crystal	symmetry	system	lab value	method	remark	result
GeSiO$_4$	#65	-3% equibiaxial strain in (001)	-	MACE-MPA-0+D3(BJ) (machine-learned potential)	-	volume 8.4 Å³/atom
HgGa$_4$Sb$_4$Te	#160	+2% uniaxial deformation along [11$\bar{2}$0], cell otherwise fixed	-	DFT (r2SCAN)	doubtful: the gap is so narrow that the bands may be crossed or inverted	calculated band gap 0.05 eV
VCr$_2$SiC$_4$	#156	-	-	DFT (PBEsol)	-	energy of formation 0.22 eV/atom
K$_3$AuI$_2$	#139	-	-	DFT (r2SCAN)	-	calculated band gap 3.37 eV
Sr2AlO3H	I4mm	-3% biaxial strain in the (110) plane	-	DFT (PBEsol)	doubtful: two programs disagree under PBEsol	energy relative to the unstrained cell 19.30 meV/atom
SbAuNiSn	#156	-	-	DFT (r2SCAN)	-	density of states within about 0.2 eV of the Fermi level 0.412 states/eV per atom; mean Fermi velocity 7.348 10⁵ m/s; Drude plasma energy (mean over directions) 5.915 eV; Drude plasma energy (in the basal plane) 6.439 eV; Drude plasma energy (along c) 4.693 eV; resistivity times mean free path, ρλ (mean over directions) 11.89 10⁻¹⁶ Ω m²
ZrSnPt$_3$Se$_{10}$	#156	at 1.5 gigapascals	-	r2SCAN+D3(BJ)	-	volume 21.9 Å³/atom
stishovite (SiO$_2$)	-	-2% [100] uniaxial strain	unstrained SiO2 (stishovite, P42/mnm): refractive index = 1.8 (at 589 nm, mineral, anisotropic)	HSE06+BSE	-	refractive index at 589 nm with excitons 1.850
Hf$_3$ZrO$_8$	#115	-1.5% equibiaxial strain in (100)	-	DFT (PBEsol)	doubtful	mean lattice thermal conductivity at 300 K 3.931 W/(m K); lattice thermal conductivity across the c axis at 300 K 4.416 W/(m K); lattice thermal conductivity along the c axis at 300 K 2.962 W/(m K); mean lattice thermal conductivity at 300 K with a single isotope of each element 3.935 W/(m K)
CuGaAl$_2$	#63	-	-	DFT (PBEsol)	-	density of states within about 0.2 eV of the Fermi level 0.361 states/eV per atom; shear modulus (Hill average) 28.86 GPa; Young's modulus (Hill average) 78.19 GPa; Poisson's ratio (Hill average) 0.355; longitudinal speed of sound in a polycrystal 5.057 km/s; transverse speed of sound in a polycrystal 2.400 km/s
Cu3Au-type Pt$_3$Sn	-	-1% equibiaxial strain in (001)	unstrained Pt3Sn (Pm-3m): volume = 16.00 Å³/atom (diffraction)	rev-vdW-DF2	-	volume 16.7 Å³/atom
Cu3AsS4	P-43m	+1% biaxial strain in the (111) plane	-	mBEEF	-	density of states within about 0.2 eV of the Fermi level 0.329 states/eV per atom; energy relative to the unstrained cell 1.122 meV/atom; mean in-plane stress, positive in tension 1.835 GPa